DFT results

formula  space group  case  method  remark  result  measured
monoclinic O2Zr  -  +1.6% biaxial strain in the (010) plane  PBEsol  -  maximum first-shell Zr–neighbour separation r_max 2.277 Å; lattice strain perpendicular to the (010) planes -1.405 %  -
Nb2MoSi6  C222  -1.5% biaxial strain in the (001) plane  r2SCAN  -  volume per atom 13.8 A^3/atom  -
Sb2Se3  Pnma  -1.5% biaxial strain in the (100) plane  PET-OMat-S+D3(BJ) (machine-learned potential)  -  strain energy per atom 2.812 meV per atom; mean in-plane stress (negative in compression) -1.187 GPa  -
BIr3Li3Zr2  R3m  -2.25% uniaxial strain along [0001], other dimensions held  PET-OMAD-S (machine-learned potential)  -  strain energy per atom 5.062 meV per atom; σ_uniaxial (tensile > 0) -5.423 GPa  -
AsGa4N2P  Imm2  -  PBE+D3(BJ)  doubtful  density of states within about 0.2 eV of the Fermi energy 0.123 states/eV per atom  -
MoS2Se2W  P-6m2  -3% biaxial strain in the (0001) plane  PBEsol  -  computed band-gap energy 0.70 eV  MoS2Se2W (alloy, P63/mmc): optical gap = 1.74 eV (nanostructure, UV-Vis absorbance)
TiNbGa2  Pmmm  -  SevenNet-l3i5 (machine-learned potential)  without LO-TO splitting  top zone-centre optical mode 264 cm⁻¹  -
Cd2SSe  P3m1  -  PBE  -  volume per atom 27.7 A^3/atom  -
GeTiO3  -  sheet  PBEsol  -  ionization potential (IP) 5.72 eV  -
MgO4Sn2Zn  Imm2  at 3 GPa  r²SCAN+rVV10  -  a-axis length 5.405 Å; b-axis lattice constant 5.511 Å; c 8.173 Å; D_calc 5.335 g/cm^3; average distance from each atom to its closest neighbor 2.036 Å; mean distance d_avg of the 4 nearest atoms from the Mg site 1.984 Å  -
CoFeGa2  P4/mmm  -1.2% uniaxial strain along [110]  PBEsol  -  density of states within about 0.2 eV of the Fermi energy 0.736 states/eV per atom; Fermi velocity averaged over the Fermi surface 2.683 10⁵ m/s; spin polarization around the Fermi energy -50.92 %; highest spin moment of any atom 0.492 μB; strain energy per atom 1.536 meV per atom; σ_uniaxial (tensile > 0) -3.324 GPa  -
Au3Pt4  R3m  +3% uniaxial strain along [0001]  LDA  -  density of states within about 0.2 eV of the Fermi energy 0.873 states/eV per atom; σ_uniaxial (tensile > 0) 5.271 GPa  -
hexagonal LiSbZn  P63mc  at 3 GPa  r2SCAN  -  a-axis length 4.349 Å; c 7.033 Å; D_calc 5.594 g/cm^3; average distance from each atom to its closest neighbor 2.686 Å; minimum first-shell coordination distance d_min of Sb 2.643 Å; maximum first-shell Sb–neighbour separation r_max 3.209 Å  LiSbZn (GaGeLi type, P63mc) at ambient pressure: a = 4.431, c = 7.157 Å (diffractometer), density = 5.222 g/cm³
Ge2SiZr  P3m1  -  optB88-vdW  -  density of states within about 0.2 eV of the Fermi energy 0.473 states/eV per atom  -
CoMo2Ni2  I4mm  -  PBEsol  -  net spin moment 0.36 μB/atom  -
NiO6Si2Sr  C2/c  -  PET-OMat-S (machine-learned potential)  -  incompressibility 110 GPa  -